| Compound | Symmetry | Case | lab value | Functional | Remark | Calculated E_gap [eV] |
|---|---|---|---|---|---|---|
| rhombohedral InGa4P5 | R3m, No. 160 | in the InGa4As5 lattice | - | HISS | - | 1.66 |
| monoclinic TaAu2 | P2_1/m, No. 11 | - | - | r²SCAN+D3(BJ)-ATM | - | 0.00 |
| hexagonal MoRuP | P-62m, No. 189 | - | MoRuP (Pnma): band gap = 0 eV (a metal, no gap) | HSE06 | - | 0.00 |
| CuSnF6 | P-1 | - | - | SCAN+rVV10 | - | 1.29 |
| monoclinic Al5P3As2 | Cm, No. 8 | - | - | optB86b-vdW | - | 1.47 |
| trigonal MgZn2P2 | P-3m1, No. 164 | - | - | r²SCAN50 | - | 3.39 |
| tetragonal lithium indium sulfide | I4/mcm, No. 140 | - | LiInS2 (Pna21): band gap = 3.56 eV (295 K, optical transmittance) | r²SCAN | - | 2.38 |
| rhombohedral Hg2SeTe | R3m, No. 160 | - | - | HSE06 | - | 0.00 |
| trigonal NaScMnCl6 | P312, No. 149 | - | - | revPBE0 | - | 5.48 |
| rhombohedral Be2Zn3SSe4 | R3m, No. 160 | - | - | LDA | - | 1.93 |
| Ga2SbS4 | I4/m | +0.8% biaxial strain in the (001) plane | - | mBEEF | doubtful: a missing or small moment may come from starting with too little spin, or none | 0.00 |
| monoclinic Ta2Ru2RhCo3 | C2/m, No. 12 | - | - | HSE06 | - | 0.00 |